{"formula": "Ba3FeSn2O9", "sg": "P-3m1, #164", "case": "uniaxial [11-20] strain of -1.6%", "xc": "DFT-HSE06", "highest spin magnetic moment among all atomic sites [Bohr magnetons]": 3.773}
{"formula": "AlGa3PAs2Sb", "sg": "P1, #1", "xc": "DFT-r2SCAN", "remark": "doubtful", "conduction-band effective mass [m_0]": 0.16}
{"formula": "Y2TiCoSi2", "sg": "P-4m2, #115", "xc": "DFT (LDA)", "DOS near E_F (about ±0.2 eV) [states/eV per atom]": 1.263, "highest spin magnetic moment among all atomic sites [Bohr magnetons]": 0.000}
{"formula": "LiAlSe2", "sg": "I-42d, #122", "xc": "MACE-MPA-0 (machine-learned potential)", "compression modulus [GPa]": 35}
{"formula": "WMo2Ru2", "sg": "I4mm", "xc": "PET-OMat-S (machine-learned potential)", "C44 [GPa]": 76.37, "Voigt-Reuss-Hill Poisson ratio ν_VRH": 0.371, "aggregate compressional wave velocity V_P [km s⁻¹]": 5.106, "transverse wave speed c_T in a polycrystalline solid [km s⁻¹]": 2.309, "Debye temperature from elastic constants [K]": 311.7}
{"formula": "Mg6BiSbN", "sg": "F-43m, #216", "case": "+1% (001) biaxial strain", "xc": "PET-OMat-S (machine-learned potential)", "E_strain [meV atom⁻¹]": 0.452, "mean biaxial stress (tension positive) [GPa]": 0.379}
{"formula": "MnRhCoGe", "sg": "F-43m", "case": "+2% uniaxial strain along [111]", "xc": "DFT-PBEsol", "unit-cell parameter a [Å]": 5.866, "mass density [g/cm3]": 9.529, "mean nearest-neighbour (NN) spacing [Å]": 2.522, "smallest first-neighbour distance of germanium [Å]": 2.517, "maximum first-shell bond length around germanium [Å]": 2.608, "average Poisson strain [%]": -0.561, "lab value": "MnRhCoGe (LiMgPdSn-type (Y-type) cubic Heusler, F-43m): a = 5.89 Å (300 K, powder XRD)"}
{"formula": "TaAu6Sb", "sg": "P4/mmm, #123", "case": "constrained to the TaPd6Sb lattice", "xc": "MACE-MPA-0 (machine-learned potential)", "Hill shear modulus [GPa]": 34.82, "Young's modulus (Voigt–Reuss–Hill average) [GPa]": 100.5, "C11 [GPa]": 323.9, "C12 [GPa]": 285.0, "C13 [GPa]": 274.5, "C33 [GPa]": 305.1}
{"formula": "LaMnSbO6", "sg": "P312", "xc": "mBEEF", "conduction-band effective mass [m_0]": 1.36}
{"formula": "C10H2Br2O2S2", "sg": "C2/c, #15", "xc": "HSE06+D3", "computed bandgap [eV]": 1.78}
{"formula": "Fe2In3", "sg": "P-3m1", "case": "+2% biaxial strain in the (0001) plane", "xc": "PET-OMat-S (machine-learned potential)", "atomic volume [Å3/atom]": 20.1}
{"formula": "InAl5As5Sb", "sg": "Cm", "case": "+0.8% uniaxial strain along [010]", "xc": "DFT-r2SCAN", "E_strain [meV atom⁻¹]": 0.504, "uniaxial tensile stress (negative in compression) [GPa]": 0.819}
{"formula": "TaS2", "sg": "R-3m, #166", "xc": "HSE06+D3(BJ)", "computed bandgap [eV]": 0.00}
{"formula": "Eu2H3F", "sg": "P-3m1", "xc": "M06-SX", "highest spin magnetic moment among all atomic sites [Bohr magnetons]": 6.789}
{"formula": "Fe3Pt2PdNi6", "sg": "Pmm2, #25", "xc": "DFT-r2SCAN", "net magnetic moment μ [μ_B/atom]": 1.28}
{"formula": "NpAl3", "sg": "Pm-3m, #221", "case": "+4.5% strain along [110], no Poisson relaxation", "xc": "DFT-r2SCAN", "remark": "not the ground state; doubtful; without LO-TO splitting", "maximum zone-center phonon frequency (no LO-TO splitting) [cm⁻¹]": 270}
{"formula": "γ-MoC", "sg": "P-6m2", "case": "+1.5% biaxial strain in the (0001) plane", "xc": "PET-OMAD-S (machine-learned potential)", "atomic volume [Å3/atom]": 10.4}
{"formula": "Ag2HgGeSSe3", "sg": "Cm, #8", "xc": "MS2", "remark": "doubtful: it includes the strain energy of another functional's geometry", "formation energy [eV/atom]": -0.16}
{"formula": "YScTe", "sg": "P4/nmm", "xc": "DFT (LDA)", "computed bandgap [eV]": 0.00}
{"formula": "wurtzite-derived BeSiN2", "case": "-0.5% (010) biaxial strain", "xc": "DFT-HSE06", "unit-cell parameter a [Å]": 4.937, "b-axis length [Å]": 5.741, "cell parameter along the c axis [Å]": 4.636, "mass density [g/cm3]": 3.291, "mean nearest-neighbour (NN) spacing [Å]": 1.736, "smallest first-neighbour distance of silicon [Å]": 1.727, "lab value": "BeSiN2 (Pna21): a = 4.977, b = 5.747, c = 4.674 Å (diffraction, on the paper's own axes); unstrained BeSiN2 (Pna21): density 3.24 g/cm³ (298 K, X-ray)"}
{"formula": "KRbMnF5", "sg": "Pmmm", "xc": "DFT-r2SCAN", "net magnetic moment μ [μ_B/atom]": 0.50}
{"formula": "Cd2STe", "sg": "R3m", "xc": "Stillinger-Weber (force field)", "atomic volume [Å3/atom]": 29.1}
{"formula": "LiIn3", "sg": "Pm-3m, #221", "xc": "SevenNet-l3i5 (machine-learned potential)", "atomic volume [Å3/atom]": 23.9}
{"formula": "Au2GeSe3", "sg": "Imm2, #44", "xc": "AM05", "atomic volume [Å3/atom]": 25.5}